Calculated properties

Task: estimate the PBEsol result for copper(II) metaarsenite (CuAs$_{2}$O$_{4}$) (P4$_{2}$/mbc).
Answer: lattice parameter along the a axis 8.690 Å and c-axis length 5.563 Å
In the lab, it shows a = 8.59, c = 5.56 Å (diffraction).

Task: estimate the PBE+D3 result for half-Heusler titanium cobalt antimonide.
Answer: lattice parameter along the a axis 5.820 Å
Experiment gives TiCoSb (F-43m) a = 5.882 Å (half-Heusler, MgAgAs type, ceramic, 300 K, X-ray powder diffraction with Ge standard).